DFT results

Task: estimate the PBE result for an orthorhombic N3Sc2Y(010) slab (Immm) (4.7 Å film).
Answer: electron affinity χ 2.56 eV

As measured, NZr (Fm-3m) has a shear modulus of 160 GPa, a Young's modulus of 495 GPa (fcc), a C11 of 471 GPa (rock salt), a C12 of 88 GPa (295 K, neutron scattering) and a C44 of 138 GPa (rock salt).
Q: What does PET-OMAD-S (machine-learned potential) give for rocksalt NZr?
A: The G_VRH is 134.1 GPa, the Hill Young's modulus E_H is 339.1 GPa, the c11 is 530.4 GPa, the c12 is 94.75 GPa and the c44 is 95.85 GPa.

Q: What does PET-OMAD-S+D3(BJ) (machine-learned potential) give for monoclinic Bi2Sb2Se5Te (Pm)?
A: The volume is 26.5 Å3/atom.

Q: What does r2SCAN give for a substitutional Sb impurity at the Ge site (Sb_{Ge}) (site 1 of 12) in monoclinic CGe3 (Cm) (1 in 36)?
A: The energy of substitution is 0.77 eV.